DFT results

## SnCSi2O8 (C2), -2.25% biaxial strain in the (001) plane
DFT-LDA results
remark: doubtful: it includes the strain energy of another functional's geometry
elastic strain energy: -6.801 meV/atom

## ordered Cd0.5Zn0.5S (Pm), (001) biaxial strain, ε = +1.5%
DFT (PBEsol) results
longest Cd–neighbour distance in the first coordination sphere: 2.540 Å
out-of-plane strain normal to (001): -1.157 %

## NbTaC2 (P4/mmm)
WC results
N(E) within ~0.2 eV of E_F: 0.331 states/eV per atom
average band velocity magnitude at E_F: 8.596 10⁵ m/s

## HfZr2S6 (P-3m1), -1.5% biaxial strain in the (0001) plane
DFT-LDA results
elastic strain energy: 7.373 meV/atom
mean in-plane stress (negative in compression): -4.198 GPa

## CdHg2Zn5S8 (Pm)
DFT (PBE) results
remark: doubtful: it includes the strain energy of another functional's geometry
formation energy: -0.56 eV per atom

## ordered ZnS0.5Se0.5 (R3m)
PET-OMAD-S (machine-learned potential) results
bulk modulus: 69 GPa

## PdFeB2 (Amm2)
DFT (PBE) results
V/N: 9.3 Å3/atom

## B2NAs (C2/m)
vdW-DF-C09 results
N(E) within ~0.2 eV of E_F: 0.149 states/eV per atom

## SrCa3CrO6 (C2/c)
PBE+U results
maximum site-projected spin moment: 2.060 Bohr magnetons

## Fe6ZrSi6 (Cmmm)
DFT (PBE) results
remark: doubtful
V/N: 12.5 Å3/atom

## ZnS (P3m1), -2.4% [0001] uniaxial strain
DFT (PBEsol) results
electron band mass: 0.17 mₑ
measured: unstrained ZnS (F-43m): electron mass 0.2 m_e (infrared cyclotron resonance in pulsed fields)

## cubic RuSrO3 (Pm-3m)
DFT (PBE) results
remark: not the ground state
ρ: 6.263 g/cm^3
average nearest-neighbour interatomic distance: 2.152 Å
length of lattice vector a: 3.974 Å
shortest interatomic distance involving Ru: 1.987 Å
measured: RuSrO3 (orthorhombic perovskite, Pnma): density 6518 kg/m³

## ZrSi2O6 (C2), +2% [100] uniaxial strain
GLLB-SC results
calculated min. direct gap: 8.997 eV

## SnZrS4, sheet, +1% in-plane uniaxial strain perpendicular to the shortest lattice vector
DFT-LDA results
elastic strain energy: 0.558 meV/atom
uniaxial stress as force per unit width (positive for tension): 0.561 N/m

## rhombohedral AlLaO3
DFT (PBE) results
ρ: 6.373 g/cm^3
average nearest-neighbour interatomic distance: 2.036 Å
length of lattice vector a: 5.411 Å
c-axis length: 13.19 Å
shortest interatomic distance involving Al: 1.922 Å
measured: density 6.51 g/cm³ (rhombohedral perovskite), a = 3.791 Å (perovskite, 298 K, pseudocubic)

## VPtSSe3 (P3m1), +1.5% shear strain between [1-100] and [0001]
hybrid DFT (HSE06) results
maximum site-projected spin moment: 1.629 Bohr magnetons